With optB86b-vdW, we obtain for AuGeBi [P3m1] an atomic volume of 23.8 A^3/atom. With LDA, we obtain for zinc-blende indium nitride (-1% uniaxial strain along [110]) an atomic volume of 15.1 A^3/atom. In the lab, unstrained InN (P63mc) shows a volume of 15.39 Å³/atom (diffraction). With PBEsol, we obtain for MoSi2-type Au2Al [I4/mmm] (-0.5% biaxial strain in the (001) plane) an atomic volume of 16.1 A^3/atom. Calculations on uzonite (tetraarsenic pentasulfide) (at 2 GPa) with r2SCAN+D3(BJ) yield an atomic volume of 22.9 A^3/atom. Measurements on As4S5 (P21/m) at ambient pressure find a volume of 25.17 Å³/atom (diffraction). Calculations on Sr2BiSbO6 [R-3] with r2SCAN+SOC yield an atomic volume of 14.8 A^3/atom. With PBEsol, we obtain for In2BiAs [I-42d] an atomic volume of 32.7 A^3/atom. With PET-OMAD-S (machine-learned potential), we obtain for potassium platinum phosphide (K2PtP2) [Cmcm] an atomic volume of 25.9 A^3/atom. Calculations on strontium nitride iodide [P63/mmc] (at 0.5 GPa) with rev-vdW-DF2 yield an atomic volume of 26.9 A^3/atom. Experimentally, Sr2NI (R-3m) at ambient pressure has a volume of 26.69 Å³/atom (150 K, diffraction). With HSE06, we obtain for ordered PtCo2Al0.5Ga2.5 [I4/mmm] an atomic volume of 12.5 A^3/atom. Calculations on ordered Al0.5In0.5GaS2Se [P1] with MACE-MPA-0 (machine-learned potential) yield an atomic volume of 25.2 A^3/atom. Calculations on CdHg2Zn2Se5 [I-4m2] (-1% biaxial strain in the (001) plane) with PET-OMat-S (machine-learned potential) yield an atomic volume of 27.4 A^3/atom. With PET-MAD-S 1.6+D3(BJ) (machine-learned potential), we obtain for intermetallic KMg4Bi3 [P4/mmm] an atomic volume of 31.3 A^3/atom. With PBE0-1/3, we obtain for β-lutetium pyrosilicate (at 8 GPa) an atomic volume of 11.9 A^3/atom. In the lab, Lu2Si2O7 (C2/m) at ambient pressure shows a volume of 12.51 Å³/atom (293 K, diffraction). Calculations on zirconium copper silicide (ZrCuSi2) [P4/nmm] with r2SCAN yield an atomic volume of 15.5 A^3/atom. Calculations on ordered Sn0.125Si0.875 [Cm] with PET-OMat-S (machine-learned potential) yield an atomic volume of 22.0 A^3/atom. Calculations on In4BP4Bi [Imm2] with PET-OMat-S (machine-learned potential) yield an atomic volume of 25.0 A^3/atom. With r2SCAN, we obtain for lead cadmium tin telluride (Pb2CdSnTe4) [P4mm] (-1.6% biaxial strain in the (110) plane) an atomic volume of 31.7 A^3/atom. Calculations on Mg3HgO4 [Pmm2] with PBEsol yield an atomic volume of 12.7 A^3/atom. With PBEsol, we obtain for ordered Sn0.25Ge0.5Si0.25Se2 [P-4] an atomic volume of 27.5 A^3/atom. With r2SCAN, we obtain for half-Heusler HfPtGe (at 15 GPa) an atomic volume of 17.8 A^3/atom. Calculations on intermetallic YTi2Fe3 [P4/mmm] with r2SCAN yield an atomic volume of 14.3 A^3/atom. Calculations on Y3PS2 [Immm] with SevenNet-l3i5 (machine-learned potential) yield an atomic volume of 21.9 A^3/atom. With HSE06, we obtain for intermetallic HfRh2Cu [P4/mmm] an atomic volume of 14.6 A^3/atom. With HSE06, we obtain for AgCu2SbTe4 [I-42m] (+1.5% biaxial strain in the (110) plane) an atomic volume of 30.4 A^3/atom.